MS1 predicts that a neutral Sb vacancy (V_Sb) (site 3 of 5) in Sb10Se3 [R-3m] (52-atom cell) has a mean density of states in a window of roughly ±0.4 eV centred on EF of 0.239 states/eV per atom.

HISS gives BiSb3Te6 [P21/m] a calculated Eg (direct) of 0.878 eV. When BiSb3Te6 (alloy, R-3m) is measured, the band gap is 0.17 eV (FTIR absorption edge).

PBEsol gives CaSb [P63/mmc] a reflectance (589 nm) of 16.12 %, an index of refraction at 193 nm of 1.103 and an extinction coefficient k at 193 nm of 2.327.

PBEsol+D3(BJ) gives the (110) surface of ordered GaP0.5Sb0.5 [I-42d] (4.1 Å film) (remark: doubtful: it includes the strain energy of another functional's geometry) a surface energy σ of 0.82 J/m^2.

LDA predicts that a neutral H interstitial in ZrTiGe2O8 [Cm] (36-atom cell, from the pure elements) (remark: doubtful: it includes the strain energy of another functional's geometry) has a formation energy E_f of 0.58 eV.

r²SCAN predicts that In8Bi4Se3S [C222] has a mean density of states in a window of roughly ±0.4 eV centred on EF of 0.299 states/eV per atom.

HSE06@PBE gives the (010) surface of Cd2SeTe [Pmn21] (8.9 Å film) a calculated Eg (direct) of 2.001 eV.

r²SCAN predicts that a Sn-on-As substitution (Sn_As) (next to 4 Ga) in Al2Ga3N3As2 [R3m] (12.5% Sn) (remark: doubtful) has a mean density of states in a window of roughly ±0.4 eV centred on EF of 0.124 states/eV per atom.

PBEsol predicts that a neutral Te vacancy (V_Te) (site 3 of 5) in Sn2Ge4SeTe5 [P1] (24-atom cell, from the pure elements) has a formation energy E_f of 1.83 eV.

HSE06 gives the (100) surface of In2PtSc [I4/mmm] (6.7 Å film) a calculated electronic band gap of 0.00 eV.

HSE06 predicts that SrPt2In3 [Cmcm] has a mean density of states in a window of roughly ±0.4 eV centred on EF of 0.294 states/eV per atom.

HSE06+D3(BJ) predicts that ordered InSe0.25S1.75 [Cm] has an electron band mass of 0.24 m₀.